{"formula": "InAlP2", "sg": "P3m1", "case": "+3% biaxial strain in the (0001) plane, other dimensions held", "xc": "PBEsol+D3(BJ)", "strain energy per atom [meV atom⁻¹]": 22.41, "mean in-plane stress (negative in compression) [GPa]": 4.971}
{"formula": "AlGa3Sb4", "sg": "P-43m", "xc": "DFT (r2SCAN)", "max. Γ phonon freq. (computed cell) [cm⁻¹]": 316.0, "mixing energy relative to GaSb and AlSb in the F-43m structure [meV atom⁻¹]": 3.129}
{"formula": "NiGaP", "sg": "F-43m", "case": "on the lattice of NiAlP", "xc": "SOGGA11", "remark": "without LO-TO splitting", "ω_max(Γ) [cm⁻¹]": 231}
{"formula": "TiTaCu", "sg": "P4/nmm", "case": "on the lattice of TiWCu", "xc": "DFT (r2SCAN)", "out-of-plane (c-axis) ρλ product [10⁻¹⁶ Ω m²]": 18.48}
{"formula": "BaCu2SiSe2Te2", "sg": "C2", "xc": "PET-MAD-S 1.6 (machine-learned potential)", "remark": "without LO-TO splitting", "ω_max(Γ) [cm⁻¹]": 408}
{"formula": "W2VMo", "sg": "Fm-3m", "case": "on the lattice of Nb2VMo", "xc": "BEEF-vdW", "softest optical mode frequency at q = 0 (negative if unstable) [cm⁻¹]": 145.5}
{"formula": "LiTlBr2", "sg": "Cmcm", "xc": "hybrid DFT (HSE06)", "calculated band-gap energy [eV]": 3.90}
{"formula": "TaRh5", "sg": "Cmmm", "xc": "hybrid DFT (HSE06)", "softest optical mode frequency at q = 0 (negative if unstable) [cm⁻¹]": 128.4}
{"formula": "Ti4S2Se5Te", "sg": "P3m1", "xc": "hybrid DFT (HSE06)", "remark": "doubtful: it includes the strain energy of another functional's geometry", "formation enthalpy [eV atom⁻¹]": -1.27}
{"formula": "MgZnI3Br", "sg": "P1", "xc": "rVV10", "softest optical mode frequency at q = 0 (negative if unstable) [cm⁻¹]": 39.37}
{"formula": "Hg3Cu", "sg": "I4/mmm", "xc": "DFT (r2SCAN)", "softest optical mode frequency at q = 0 (negative if unstable) [cm⁻¹]": -35.86}
{"formula": "VNiC", "sg": "P-62m", "case": "on the lattice of TiNiC", "xc": "LDA (VWN)", "average DOS within approximately ±0.2 eV of the Fermi level [states/eV per atom]": 0.975, "highest spin moment of any atom [μB]": 0.000}
{"formula": "Cd3HgSn4S4", "sg": "Cm", "xc": "DFT-PBEsol", "remark": "doubtful: the cells may differ in a second way, such as a distortion that only some of them made, so their differences needn't come from the stated change", "average DOS within approximately ±0.4 eV of the Fermi level [states/eV per atom]": 0.233}
{"formula": "L12 TiCo3", "case": "-1.2% biaxial strain in the (110) plane", "xc": "DFT-PBEsol", "highest spin moment of any atom [μB]": 0.184}
{"formula": "TaIr", "sg": "P4/mmm", "experiment": "TaIr (Pmma): volume = 15.47 Å³/atom (diffraction)", "xc": "r²SCAN-L", "V/N [Å³/atom]": 16.1}
{"formula": "B5N4Sb", "sg": "Imm2", "case": "on the lattice of B5N4As", "xc": "PET-OMat-S (machine-learned potential)", "remark": "without LO-TO splitting", "ω_max(Γ) [cm⁻¹]": 1115}
{"formula": "KSr2O6I", "sg": "R-3", "xc": "optB86b-vdW", "conduction-band effective mass [m_e]": 0.59}
{"formula": "Li2ClI", "sg": "I-42d", "case": "+3% biaxial strain in the (001) plane", "xc": "WC", "calculated direct gap Eg,dir [eV]": 4.262}
{"formula": "AgCu", "sg": "Pm-3m", "xc": "vdW-DF-cx", "remark": "without LO-TO splitting", "ω_max(Γ) [cm⁻¹]": 194}
{"formula": "FrRb2TaO4", "sg": "I-42m", "case": "+2% biaxial strain in the (001) plane", "xc": "DFT (r2SCAN)", "unit cell dimension a [Å]": 6.965, "unit cell dimension c [Å]": 8.020, "crystal density [g cm⁻³]": 5.455, "average nearest-neighbor distance [Å]": 2.277, "shortest Rb nearest-neighbour distance [Å]": 2.797, "d_max from Rb to its first coordination shell [Å]": 2.797}
{"formula": "MgIrAgIn", "sg": "F-43m", "xc": "hybrid DFT (HSE06)", "c44 [GPa]": 74.37, "ν_VRH": 0.375}
{"formula": "TlMgInI2Br4", "sg": "C2", "xc": "DD-PBE0+SOC", "calculated direct gap Eg,dir [eV]": 3.598}
{"formula": "H2GaCl5", "sg": "P1", "xc": "r²SCAN+D3(BJ)-ATM", "remark": "doubtful", "mh* (harmonic average over directions) [m_e]": 2.576}
{"formula": "SrCa3O4", "sg": "Pm-3m", "case": "+1% biaxial strain in the (001) plane", "xc": "rigid-ion Morse (force field)", "V/N [Å³/atom]": 14.7}
{"formula": "BaCaMg2", "sg": "C2/m", "xc": "HISS+SOC", "V/N [Å³/atom]": 37.2}
{"formula": "CaLu2Ru", "sg": "P4/mmm", "case": "on the lattice of CaY2Ru", "xc": "DFT-PBEsol", "remark": "doubtful", "Fermi-surface average of vF [10⁵ m/s]": 2.915}
{"formula": "Fr2AgCl5", "sg": "P4/mmm", "xc": "hybrid DFT (HSE06)", "remark": "doubtful: it relaxed to a cell whose proportions differ from the given one's by over 8%", "c33 [GPa]": 24.11, "c44 [GPa]": 2.64, "ν_VRH": 0.309, "polycrystalline longitudinal sound velocity [km/s]": 1.944, "transverse sound velocity vt of the polycrystalline aggregate [km/s]": 1.023, "elastic Debye temperature θD [K]": 101.8}
{"formula": "HfPtGa", "sg": "P-6m2", "xc": "DFT (r2SCAN)", "V/N [Å³/atom]": 17.0}
{"formula": "TaMoW2", "sg": "Fm-3m", "xc": "mBEEF", "calculated band-gap energy [eV]": 0.00}
{"formula": "GaBNSb", "sg": "P3m1", "xc": "DFT (r2SCAN)", "unit cell dimension a [Å]": 3.455, "unit cell dimension c [Å]": 5.832, "crystal density [g cm⁻³]": 5.956, "average nearest-neighbor distance [Å]": 1.861, "shortest B nearest-neighbour distance [Å]": 1.564, "d_max from B to its first coordination shell [Å]": 1.564}
{"formula": "Co4GaAl2Sn", "sg": "Pmmm", "xc": "hybrid DFT (HSE06)", "average DOS within approximately ±0.4 eV of the Fermi level [states/eV per atom]": 0.330, "spin polarization near EF [%]": -17.52, "highest spin moment of any atom [μB]": 1.155}
{"formula": "AgAu2TeSe3Cl", "sg": "Cm", "xc": "AK13", "remark": "doubtful", "conduction-band effective mass [m_e]": 0.57}